Calculated properties

Within DFT-PBEsol, Nb<sub>2</sub>O<sub>10</sub>TaV (Cm, No. 8) (under 4 GPa) is found to have an average volume per atom of 13 Å³ per atom.

Within MACE-MPA-0 (machine-learned potential), MnCo4Pt (P2/m) (+3% uniaxial strain along [100]) is found to have an average volume per atom of 13 Å³ per atom.

Within MACE-MPA-0 (machine-learned potential), AgCr<sub>3</sub>O<sub>8</sub> (C2/m, No. 12) is found to have an average volume per atom of 14 Å³ per atom.

Within DFT-r2SCAN, Co<sub>6</sub>FePt<sub>2</sub> (C2/m, No. 12) is found to have an average volume per atom of 12 Å³ per atom.

Ag<sub>3</sub>Cu<sub>2</sub>NiSn<sub>2</sub> (R3m, No. 160) (under 8 GPa) was studied in DFT (LDA), where its average volume per atom equals 15 Å³ per atom.

Within DFT-HSE06, CrVF6 (R-3) is found to have an average volume per atom of 13 Å³ per atom.

Within DFT-PBEsol, S<sub>6</sub>Se<sub>2</sub>Sn<sub>3</sub>Ti (C2, No. 5) (under 0.5 GPa) is found to have an average volume per atom of 23 Å³ per atom.

Co3CuNi4 (Cm) (-3% biaxial strain in the (001) plane) was studied in DFT-PBEsol, where its average volume per atom equals 10 Å³ per atom.

Within EAM (force field), TaTi (P4/nmm) (+3% biaxial strain in the (100) plane) is found to have an average volume per atom of 18 Å³ per atom.

Cd<sub>2</sub>HgLa<sub>4</sub>Si<sub>4</sub>Zn (C2, No. 5) was studied in DFT-r2SCAN, where its average volume per atom equals 24 Å³ per atom.

Within DFT-PBEsol, InNSc<sub>2</sub>Y (P4/mmm, No. 123) (under biaxial strain of +3% in the (100) plane) is found to have an average volume per atom of 20 Å³ per atom.

Experimentally, unstrained Pt8Ti (I4/mmm) has a volume of 14.96 Å³/atom (diffraction). Pt<sub>8</sub>Ti (I4/mmm, No. 139) (under uniaxial strain of +1% in the [001] direction) was studied in DFT-PBEsol, where its average volume per atom equals 15 Å³ per atom.

Measurements on unstrained CaO (Fm-3m) find a volume of 13.94 Å³/atom (298 K, diffraction). CaO (under biaxial strain of -1.2% in the (110) plane) was studied in rVV10, where its average volume per atom equals 14 Å³ per atom.

Within DFT-PBEsol, Br<sub>2</sub>FHSr<sub>2</sub> (P-4m2, No. 115) is found to have an average volume per atom of 21 Å³ per atom.

CePdSi (P63/mmc) was studied in DFT-PBEsol, where its average volume per atom equals 20 Å³ per atom.

Within PET-OMAD-S (machine-learned potential), Na2BaSrB2O6 (Cm) (-1% biaxial strain in the (100) plane) is found to have an average volume per atom of 13 Å³ per atom.

SrNiPdGe (P-6m2) was studied in DFT-PBEsol, where its average volume per atom equals 20 Å³ per atom.

Within DFT-PBEsol, Ba<sub>2</sub>CaLi<sub>4</sub>P<sub>4</sub>Sr (C2/m, No. 12) (under uniaxial strain of -0.75% in the [100] direction) is found to have an average volume per atom of 22 Å³ per atom.

When B4Ta3 (Immm) is measured, the volume is 10.30 Å³/atom (diffraction). B<sub>4</sub>Ta<sub>3</sub> (Immm, No. 71) was studied in PET-OMat-S (machine-learned potential), where its average volume per atom equals 10 Å³ per atom.

CdPbSe<sub>3</sub>Zn (P3m1, No. 156) was studied in AM05, where its average volume per atom equals 29 Å³ per atom.

GeIBr2 (C2/m) was studied in MACE-MPA-0+D3(BJ) (machine-learned potential), where its average volume per atom equals 39 Å³ per atom.